A15 V3Pd, +1% uniaxial strain along [111] by DFT (r2SCAN) -> a 4.786 Å, density 7.856 g/cm^3, average distance from each atom to its closest neighbor 2.462 Å, minimum first-shell distance around V 2.393 Å, largest V–ligand distance in the first coordination shell 2.955 Å, mean ε_trans -0.348 %; vs experiment: unstrained V3Pd (Cr3Si type, Pm-3n): a = 4.816 Å
orthorhombic Sc2Te3 (scandium telluride) (Fddd), at 1.5 GPa by hybrid DFT (HSE06) -> a 8.190 Å, b-axis lattice constant 11.58 Å, c lattice constant 24.50 Å, density 5.407 g/cm^3, average distance from each atom to its closest neighbor 2.889 Å, minimum first-shell distance around Sc 2.885 Å; vs experiment: Sc2Te3 (Fddd): a = 8.222, b = 11.629, c = 24.608 Å (298 K, diffraction, on the paper's own axes); Sc2Te3 (hexagonal) at ambient pressure: density = 5.29 g/cm³ (298 K)
omega-Ti, +0.5% uniaxial strain along [0001] by DFT (r2SCAN) -> a 4.564 Å, c lattice constant 2.838 Å, density 4.657 g/cm^3, average distance from each atom to its closest neighbor 2.703 Å, minimum first-shell distance around Ti 2.635 Å, largest Ti–ligand distance in the first coordination shell 2.993 Å; vs experiment: unstrained Ti (hex, P63/mmc): density = 4.51 g/cm³; unstrained Ti (ω, hexagonal, P6/mmm): a = 4.625, c = 2.813 Å (298 K)
monoclinic C2H3N (P2_1/c), at 3 GPa by r²SCAN+D3(BJ) -> a 3.620 Å, b-axis lattice constant 7.600 Å, c lattice constant 7.270 Å, density 1.373 g/cm^3, average distance from each atom to its closest neighbor 1.110 Å, minimum first-shell distance around C 1.087 Å; vs experiment: C2H3N (P21/c): a = 4.102, b = 8.244, c = 7.97 Å (single crystal, 201 K, single-crystal X-ray diffraction, on the paper's own axes)
orthorhombic Fe2Mn3Pt2Ni intermetallic (Pmm2), +3% biaxial strain in the (001) plane by DFT (PBEsol) -> a 2.975 Å, b-axis lattice constant 5.875 Å, c lattice constant 5.692 Å, density 12.11 g/cm^3, average distance from each atom to its closest neighbor 2.479 Å, minimum first-shell distance around Pt 2.600 Å
tetragonal DyPtSb (dysprosium platinum antimonide) (I-4m2), +2% uniaxial strain along [001] by DFT (PBEsol) -> a 4.592 Å, c lattice constant 6.689 Å, density 11.29 g/cm^3, average distance from each atom to its closest neighbor 2.841 Å, minimum first-shell distance around Pt 2.841 Å, largest Pt–ligand distance in the first coordination shell 2.841 Å
triclinic C30H12O4 (P-1), at 8 GPa by HSE06+D3 -> a 8.320 Å, b-axis lattice constant 8.901 Å, c lattice constant 11.00 Å, density 2.069 g/cm^3, average distance from each atom to its closest neighbor 1.205 Å, minimum first-shell distance around H 1.070 Å; vs experiment: C30H12O4 (P-1): a = 8.91, b = 9.404, c = 11.968 Å (single crystal, 100 K, synchrotron single-crystal X-ray diffraction, on the paper's own axes)
monoclinic As2PTe3 (Cm) by r²SCAN+D3(BJ) -> a 47.20 Å, b-axis lattice constant 3.940 Å, c lattice constant 6.824 Å, density 5.942 g/cm^3, average distance from each atom to its closest neighbor 2.626 Å, lattice parameter β (conventional cell) 96.90 degrees
orthorhombic WAs2 (tungsten arsenide) (Cmc2_1), -1.5% uniaxial strain along [001] by DFT (r2SCAN) -> a 3.318 Å, b-axis lattice constant 11.76 Å, c lattice constant 5.227 Å, density 10.86 g/cm^3, average distance from each atom to its closest neighbor 2.457 Å, minimum first-shell distance around As 2.389 Å
trigonal Ni2Pd4Cu3Sn3 intermetallic (P3m1), at 2 GPa by DFT (r2SCAN) -> a 4.351 Å, c lattice constant 10.68 Å, density 10.34 g/cm^3, average distance from each atom to its closest neighbor 2.575 Å, minimum first-shell distance around Pd 2.571 Å, largest Pd–ligand distance in the first coordination shell 3.254 Å
monoclinic Ge10SiC (Cm), at 1 GPa by DFT (r2SCAN) -> a 14.33 Å, b-axis lattice constant 3.839 Å, c lattice constant 9.214 Å, density 5.226 g/cm^3, average distance from each atom to its closest neighbor 2.281 Å, minimum first-shell distance around C 2.054 Å
Y4Pt3Ga (Pmm2), -2% biaxial strain in the (001) plane by DFT (r2SCAN) -> a 3.740 Å, b-axis lattice constant 4.326 Å, c lattice constant 10.94 Å, density 9.485 g/cm^3, average distance from each atom to its closest neighbor 2.869 Å, minimum first-shell distance around Ga 2.737 Å
cubic MnAgCuAl intermetallic (F-43m) by DFT (PBEsol) -> a 6.084 Å, density 7.471 g/cm^3, average distance from each atom to its closest neighbor 2.635 Å, minimum first-shell distance around Ag 2.635 Å, largest Ag–ligand distance in the first coordination shell 2.635 Å
orthorhombic Ca3GeO (Imma), +2.25% uniaxial strain along [010] by hybrid DFT (HSE06) -> a 6.644 Å, b-axis lattice constant 9.642 Å, c lattice constant 6.658 Å, density 3.252 g/cm^3, average distance from each atom to its closest neighbor 2.522 Å, minimum first-shell distance around Ca 2.358 Å; vs experiment: Ca3GeO (Imma): a = 6.676, b = 9.441, c = 6.676 Å (single crystal, 100 K, single-crystal XRD, on the paper's own axes)
tetragonal RuCoSi (ruthenium cobalt silicide) (P4/nmm) by DFT (PBEsol) -> a 3.509 Å, c lattice constant 5.806 Å, density 8.740 g/cm^3, average distance from each atom to its closest neighbor 2.312 Å, minimum first-shell distance around Co 2.297 Å, largest Co–ligand distance in the first coordination shell 2.647 Å
trigonal Ti5NbAl2C4 (titanium niobium aluminum carbide) (P3m1) by DFT (PBEsol) -> a 3.064 Å, c lattice constant 18.52 Å, density 4.788 g/cm^3, average distance from each atom to its closest neighbor 2.227 Å
PdAl2 (Fm-3m), at 16 GPa by DFT (r2SCAN) -> a 5.698 Å, density 5.758 g/cm^3, average distance from each atom to its closest neighbor 2.467 Å, minimum first-shell distance around Al 2.467 Å, largest Al–ligand distance in the first coordination shell 2.467 Å, ΔV/V_0 -10.02 %
tetragonal Rb2ScAlF4Cl4 (I4/mmm) by hybrid DFT (HSE06) -> a 5.494 Å, c lattice constant 16.94 Å, density 2.992 g/cm^3, average distance from each atom to its closest neighbor 2.278 Å
tetragonal Ag5Cu2 intermetallic (I4/mmm) by DFT (r2SCAN) -> a 2.879 Å, c lattice constant 26.37 Å, density 10.12 g/cm^3, average distance from each atom to its closest neighbor 2.705 Å
rhombohedral In6AlSb7 (indium aluminum antimonide) (R3m), -2% uniaxial strain along [0001] by DFT (r2SCAN) -> a 4.622 Å, c lattice constant 77.22 Å, density 5.469 g/cm^3, average distance from each atom to its closest neighbor 2.784 Å, minimum first-shell distance around In 2.806 Å, largest In–ligand distance in the first coordination shell 2.823 Å
tetragonal RbCl2 (rubidium chloride) (I4/mmm), +1.5% biaxial strain in the (110) plane by hybrid DFT (HSE06) -> a 4.659 Å, c lattice constant 22.00 Å, density 2.175 g/cm^3, average distance from each atom to its closest neighbor 2.753 Å, minimum first-shell distance around Cl 2.043 Å, largest Cl–ligand distance in the first coordination shell 2.941 Å
tetragonal Sr3TiFe2O9 (strontium titanium iron oxide) (P4/mmm), +0.8% uniaxial strain along [110] by DFT (r2SCAN) -> a 3.878 Å, c lattice constant 11.55 Å, density 5.414 g/cm^3, average distance from each atom to its closest neighbor 2.083 Å, minimum first-shell distance around Ti 1.939 Å, largest Ti–ligand distance in the first coordination shell 1.962 Å
YIr2In (P63/mmc), +3% uniaxial strain along [1-100] by DFT (r2SCAN) -> a 4.623 Å, c lattice constant 8.830 Å, density 12.24 g/cm^3, average distance from each atom to its closest neighbor 2.688 Å, minimum first-shell distance around Ir 2.527 Å, largest Ir–ligand distance in the first coordination shell 3.362 Å
cubic Sc3InO (scandium indium oxide) (Pm-3m) by DFT (r2SCAN) -> a 4.443 Å, density 5.029 g/cm^3, average distance from each atom to its closest neighbor 2.406 Å, minimum first-shell distance around O 2.222 Å, largest O–ligand distance in the first coordination shell 2.222 Å